First-principles data

beta-SnS (Cmcm), -0.8% uniaxial strain along [010] / SCAN / median of the energy distribution of optical transitions 2.755 eV
D1a Ni<sub>4</sub>W / r2SCAN+rVV10 / mean atomic volume 11.3 Å3/atom [expt.: volume = 11.67 Å³/atom (diffraction)]
BiCs<sub>2</sub>I<sub>6</sub>In (R3) / mBEEF (remark: doubtful: it includes the strain energy of another functional's geometry) / E<sub>form</sub> -1.12 eV atom⁻¹
NiAuAgIn2 (P3m1) / LAK (remark: doubtful: it includes the strain energy of another functional's geometry) / E<sub>form</sub> 0.01 eV atom⁻¹